Simulation summary

With HSE06, we obtain for a (110)-oriented intermetallic Zr<sub>2</sub>TaRh surface in P4/mmm (9.3 Å thick film) a density of states within about 0.2 eV of the Fermi energy of 0.641 states/eV per atom.

Experimentally, YbCeSe3 (Cmcm) has a volume of 25.98 Å³/atom (diffraction). With PET-OMat-S (machine-learned potential), we obtain for YbCeSe<sub>3</sub> (ytterbium cerium selenide) in Cmcm a volume of 26.6 Å³ per atom.

With HSE03, we obtain for intermetallic TaW<sub>2</sub>Mo<sub>2</sub> in R-3m a calculated energy band gap of 0.00 eV.

Calculations on a (100)-oriented surface of TiRuSi (titanium ruthenium silicide) in Pnma (6.0 Å thick film) with PET-MAD-S 1.6 (machine-learned potential) yield a surface formation energy of 2.71 J m-2.

Calculations on a neutral Hg vacancy (VHg) (next to 4 Se) in HgZn<sub>3</sub>S<sub>2</sub>Se<sub>2</sub> in P3m1 (48-atom cell, chemical potentials of the pure elements) with optB88-vdW (remark: doubtful: it includes the strain energy of another functional's geometry) yield a formation energy E<sub>f</sub> of 0.62 eV.

With HSE06, we obtain for Pb substituting for Ta in HfTiTa2Ge2 in I4mm (1 in 10) a substitution energy of 3.02 eV.

Calculations on Ga on the Sn site (GaSn) (site 1 of 4) in SnGe (tin germanide) in R3m (1 of 16 replaced) with r2SCAN yield an a-axis length of 4.310 Å, a c of 42.33 Å, a ⟨d⟩ from the doped site to its 4 NNs of 2.539 Å and a relative change in volume per atom of -1.473 %.

With LDA, we obtain for neutral antisite Mo on the Te sublattice (MoTe) (next to 1 Mo and 2 W) in a sheet of W<sub>2</sub>MoS<sub>4</sub>Te<sub>2</sub> (27-atom cell, chemical potentials of the pure elements) (remark: doubtful: it includes the strain energy of another functional's geometry) a formation energy E<sub>f</sub> of 4.73 eV.

Calculations on Sr6SSe3Te2 in C2/m with HSE06 yield a ρ of 4.472 g/cm^3, an average nearest-neighbor distance ⟨d<sub>NN</sub>⟩ of 3.131 Å, an a-axis length of 19.67 Å, a length of lattice vector b of 4.503 Å, a c of 9.043 Å and an interaxial angle β in the conventional cell of 103.3 °.

With r2SCAN, we obtain for K<sub>2</sub>LiAg<sub>3</sub>V<sub>2</sub>O<sub>8</sub> in P-4 (remark: doubtful: it relaxed to a cell whose proportions differ from the given one's by over 8%) a volume of 14.6 Å³ per atom.

Calculations on MgTeMoO<sub>6</sub> in P2<sub>1</sub>2<sub>1</sub>2 with SOGGA11 yield a median of the energy distribution of optical transitions of 6.904 eV.

Measurements on PtSi (Pnma) find a work function of 4.97 eV. With GAM, we obtain for the (110) surface of orthorhombic PtSi in Pnma (6.1 Å film) a vacuum work function of 4.78 eV.